Compound	Space group	experiment	Functional	Remark	Highest zone-center phonon frequency [cm⁻¹]
ScPb2TaO6	I4/m, No. 87	ScPb2TaO6 (Fm-3m): highest zone-centre phonon = 823 cm⁻¹ (single crystal, Raman scattering)	PBEsol	without LO-TO splitting	809